According to r²SCAN, C1 Si3 Sn2 (space group P3m1) has an electronic DOS in a window of about ±0.4 eV centered on the Fermi energy of 0.116 states/eV per atom. At the r²SCAN level, Cu substituting for Ni in LuNi2B2C (space group I4/mmm) (25% Cu) (remark: doubtful: the average over energy may be far from the value at the Fermi level itself, and can even change the other way) shows an electronic DOS in a window of about ±0.4 eV centered on the Fermi energy of 0.431 states/eV per atom. At the GGA-PBE level, a neutral C vacancy (next to 6 Hf) in Hf3MoC4 (space group R-3m) (32-atom cell) shows an electronic DOS in a window of about ±0.4 eV centered on the Fermi energy of 0.246 states/eV per atom. At the GGA-PBEsol level, LaCrGe3 (space group P63/mmc) shows an electronic DOS in a window of about ±0.4 eV centered on the Fermi energy of 0.398 states/eV per atom, a spin polarization near EF of -15.12 % and a maximum local spin moment of 1.396 μ_B. In the lab, it shows an ordered moment of 1.22 μB (hexagonal BaNiO3-type, for Cr, neutron diffraction).